First-principles data

Q: What does PBEsol give for BaMg2Cu (space group R3m) (remark: without LO-TO splitting)?
A: The highest phonon wavenumber at q = 0 (without LO–TO splitting) is 270 cm^-1.

Q: What does MACE-MPA-0 (machine-learned potential) give for TiTaGe (space group I4/mmm)?
A: The V/N is 17 A^3/atom.

Q: What does PBEsol give for TaPtGa (space group F-43m)?
A: The νH is 0.328, the longitudinal wave velocity of the polycrystalline aggregate is 4.624 km s⁻¹, the S-wave velocity of the polycrystalline material is 2.339 km s⁻¹ and the Debye temperature derived from elastic moduli is 298.2 K.

Q: What does r²SCAN give for Mn2CoIn (space group F-43m) ((111) in-plane biaxial strain of -1%) (remark: not the ground state; without LO-TO splitting)?
A: The highest phonon wavenumber at q = 0 (without LO–TO splitting) is 257 cm^-1.

Q: What does HSE06+BSE give for HfZr2TiO8 (space group Pm) (at 1.5 GPa)?
A: The EB of the lowest-lying direct exciton is 1.348 eV, the energy of the first bright exciton is 3.980 eV and the n_BSE(589 nm) is 1.913.

Task: estimate the r²SCAN result for Sc3IrGa2Al3 (space group P-62m).
Answer: intrinsic resistivity at 300 K 27 μΩ cm

Task: estimate the r²SCAN result for SnZnHg4Se4Te2 (space group Cm) (P = 4 GPa).
Answer: min. optical phonon freq. at Γ (imag. as negative) 13.47 cm^-1

Task: estimate the SevenNet-0 (machine-learned potential) result for ordered Hf0.5Zr1.5Pd (space group P4mm) (P = 8 GPa).
Answer: min. optical phonon freq. at Γ (imag. as negative) 52.62 cm^-1

Q: What does HSE06 give for Ti3Rh (space group Pm-3m)?
A: The DOS within ~0.2 eV of EF is 0.843 states/eV per atom and the mean magnitude of the group velocity on the Fermi surface is 3.487 10⁵ m/s.

Task: estimate the GLLB-SC result for Sr2SF2 (space group P-3m1).
Answer: calculated smallest direct gap 7.005 eV

Task: estimate the PBEsol result for LaIn2Al2 (space group I4/mmm).
Answer: E_f -0.3 eV per atom

Task: estimate the HSE12s+SOC result for NbMo5PtAg (space group Pmm2).
Answer: DOS within ~0.2 eV of EF 0.755 states/eV per atom

Q: What does optB86b-vdW give for Ba3CoO6 (space group C2/m)?
A: The DOS within ~0.2 eV of EF is 0.704 states/eV per atom, the spin polarization near EF is -97.79 % and the largest on-site spin moment is 1.486 μ_B.

Q: What does HSE06 give for KBiS2 (space group R3m)?
A: The V/N is 27 A^3/atom.
In experiments on KBiS2 (R-3m), the volume is 27.18 Å³/atom (293 K, diffraction).

Task: estimate the RS-DDH result for ZnHfO3 (space group R3c).
Answer: calculated band-gap energy 5.9 eV

Q: What does r²SCAN give for In3AlAs2Sb2 (space group Pmm2) (+1% uniaxial strain along [010])?
A: The distance from Sb to its farthest first-shell neighbor is 2.799 angstrom and the average transverse strain is -0.273 %.

Task: estimate the AM05 result for SrPdP (space group P-6m2) (remark: without LO-TO splitting).
Answer: highest phonon wavenumber at q = 0 (without LO–TO splitting) 309 cm^-1

Q: What does LDA give for MgNiP (space group P6_3/mmc)?
A: The DOS within ~0.2 eV of EF is 0.544 states/eV per atom.

Task: estimate the r²SCAN result for ZrPt5 (space group Cmmm).
Answer: DOS within ~0.2 eV of EF 0.694 states/eV per atom

Task: estimate the r²SCAN result for Sr2AuSb (space group Fm-3m).
Answer: E_f -1.1 eV per atom

Q: What does AM05 give for CaMgSF2 (space group P4mm) (remark: doubtful)?
A: The directional harmonic mean hole mass ⟨1/mh*⟩⁻¹ is 0.812 m₀.

Q: What does r²SCAN give for antiperovskite Sr3SnO ((001) in-plane biaxial strain of +1.2%)?
A: The strain energy Es is 2.556 meV atom⁻¹ and the avg. in-plane stress (+ = tension) is 1.218 GPa.

Task: estimate the LDA result for AuGaS2 (space group R-3m).
Answer: E_f -0.5 eV per atom

Q: What does PBE0 give for BeCd4Se2Te3 (space group Cm)?
A: The V/N is 30 A^3/atom.